- NiAgAl4 (P4/mmm): r2SCAN ρ 4.554 g/cm^3, average nearest-neighbor distance 2.464 angstrom, unit-cell edge length a 4.035 angstrom, lattice parameter c 6.147 angstrom, average of the 9 shortest interatomic distances from the Al site 2.697 angstrom
- AgSnCl3 (P1): PBEsol Debye temperature ΘD from the average sound velocity 94.79 K
- Y2Ge2O7 (C2/c): mBJ harmonic average of the effective mass of holes over crystal directions 3.140 mₑ
- O3-NaCoO2, uniaxial [1-100] strain of +1%: WC (remark: doubtful) harmonic average of the effective mass of holes over crystal directions 4.517 mₑ
- Pb4Fe3O8Cl (P4/mmm), under 12 GPa pressure: r2SCAN spin polarization around the Fermi energy -58.59 %, largest local spin magnetic moment μ_spin 3.949 μB [measured: Pb4Fe3O8Cl (P4/mmm) at ambient pressure: ordered moment = 3.94 μB (for Fe, 10 K, neutron powder diffraction)]
- Al4ZrGeS10 (Amm2), +1% biaxial strain in the (100) plane, other dimensions held: PBEsol harmonic average of the effective mass of holes over crystal directions 0.518 mₑ, strain energy 1.871 meV/atom, average in-plane normal stress (+ tensile, − compressive) 1.585 GPa
- HfZn3AlGa2 (P1): PET-MAD-S 1.6 (machine-learned potential) incompressibility 85 GPa
- TiSHCl (R3m), +1.6% isotropic strain within the (0001) plane: TM theoretical Eg^dir 1.476 eV
- Nb3V5Ni (Imm2): PET-OMat-S (machine-learned potential) volume 15 Å³/atom
- SrPb5Te6 (C2/m): DD-r2SCANH theoretical Eg^dir 1.609 eV
- Zr4TiTaN6 (Amm2): WC (remark: doubtful: it includes the strain energy of another functional's geometry) formation enthalpy -2.0 eV atom⁻¹
- thiourea (CH4N2S) (Pnma), at 1.5 GPa: r2SCAN+D3(BJ) minimum optical phonon frequency ω_min at the Γ point (imaginary modes negative) 15.52 cm-1
- C6H6IP (P21/m), uniaxial [010] strain of -0.8%: r2SCAN+D3(BJ) electron band mass 1.27 mₑ
- Zr4ZnCdC (P-1): PBEsol volume 19 Å³/atom
- Hf5Si3 (P63/mcm): LAK R(589 nm) 51.78 %, n at 589 nm 3.589, Im(ñ) at 589 nm 2.952, n at 193 nm 2.139, Im(ñ) at 193 nm 2.108
- Ta2RuSi2 (P4/mbm): r2SCAN unit-cell edge length a 6.062 angstrom, lattice parameter c 4.074 angstrom, ρ 11.52 g/cm^3, average nearest-neighbor distance 2.478 angstrom